Simulation summary

LiBiHf2O6 (space group C2/m), +0.8% biaxial strain in the (001) plane / GGA-PBE / lattice constant a: 10.74 Å / b-axis lattice constant: 5.755 Å / unit-cell edge length c: 5.397 Å / mass density: 7.139 g/cm³ / average nearest-neighbor distance: 2.036 Å / minimum first-shell distance around Hf: 1.889 Å
TaNbO₅ (space group Pmn2₁), biaxially strained by +0.75% in the (010) plane / GGA-PBEsol / lattice constant a: 3.863 Å / b-axis lattice constant: 3.886 Å / unit-cell edge length c: 13.05 Å / mass density: 5.999 g/cm³ / average nearest-neighbor distance: 1.896 Å / minimum first-shell distance around Nb: 1.811 Å
BaSr₂Sn₃O₆ (space group C2) / r²SCAN / lattice constant a: 9.906 Å / b-axis lattice constant: 5.854 Å / unit-cell edge length c: 7.328 Å / mass density: 5.978 g/cm³ / average nearest-neighbor distance: 2.185 Å / lattice angle β of the conventional cell: 91.48 degrees
GaAlO3 (space group R-3), +0.8% biaxial strain in the (0001) plane / GGA-PBE / lattice constant a: 4.968 Å / unit-cell edge length c: 13.34 Å / mass density: 5.056 g/cm³ / average nearest-neighbor distance: 1.908 Å / minimum first-shell distance around Ga: 1.942 Å / longest Ga bond length in the first coordination shell: 2.136 Å
KGdIr2Se6 (space group P4/mmm), +1.2% biaxial strain in the (001) plane / GGA-PBE / lattice constant a: 4.882 Å / unit-cell edge length c: 10.17 Å / mass density: 7.223 g/cm³ / average nearest-neighbor distance: 2.664 Å / minimum first-shell distance around Se: 2.367 Å / longest Se bond length in the first coordination shell: 3.452 Å
Si6C5Ge (space group P31m) / r²SCAN / lattice constant a: 5.556 Å / unit-cell edge length c: 5.276 Å / mass density: 3.546 g/cm³ / average nearest-neighbor distance: 1.938 Å
CaPbTi2O6 (space group P4mm), -0.75% uniaxial strain along [110] / GGA-PBE / lattice constant a: 5.361 Å / unit-cell edge length c: 4.678 Å / mass density: 5.423 g/cm³ / average nearest-neighbor distance: 1.974 Å / minimum first-shell distance around Pb: 2.485 Å / longest Pb bond length in the first coordination shell: 2.797 Å
FeVS2Se2 (space group P-6m2) / PBE+D3(BJ) / lattice constant a: 3.216 Å / unit-cell edge length c: 11.61 Å / mass density: 5.250 g/cm³ / average nearest-neighbor distance: 2.367 Å
chalcopyrite CuGaTe₂ / GGA-PBE / lattice constant a: 6.093 Å / unit-cell edge length c: 12.16 Å / mass density: 5.715 g/cm³ / average nearest-neighbor distance: 2.615 Å / minimum first-shell distance around Cu: 2.592 Å / longest Cu bond length in the first coordination shell: 2.592 Å; vs measured: a = 6.019, c = 11.931 Å (polycrystal, 99% dense, powder XRD), density 5.95 g/cm³ (chalcopyrite, 298 K)
SiC (space group R3̄m) / rev-vdW-DF2 / lattice constant a: 2.905 Å / unit-cell edge length c: 37.09 Å / mass density: 2.948 g/cm³ / average nearest-neighbor distance: 1.814 Å / minimum pair distance r_min around Si sites: 1.808 Å; vs measured: SiC (α (mainly 6H), P63mc): density 3216 kg/m³ (ceramic, hot-pressed, Al-based sintering aid)
KAgPbN₂ (space group P4̄m2) / GGA-PBE (remark: doubtful) / lattice constant a: 4.298 Å / unit-cell edge length c: 6.309 Å
Mo2GaC MAX phase (space group P63/mmc), -1.2% biaxial strain in the (0001) plane / r²SCAN / lattice constant a: 3.024 Å / unit-cell edge length c: 13.26 Å / mass density: 8.653 g/cm³ / average nearest-neighbor distance: 2.273 Å / minimum first-shell distance around Mo: 2.113 Å / longest Mo bond length in the first coordination shell: 2.113 Å; vs measured: unstrained Mo2GaC (P63/mmc): a = 3.01, c = 13.18 Å (powder), density 8.79 g/cm³ (theoretical density from lattice parameters)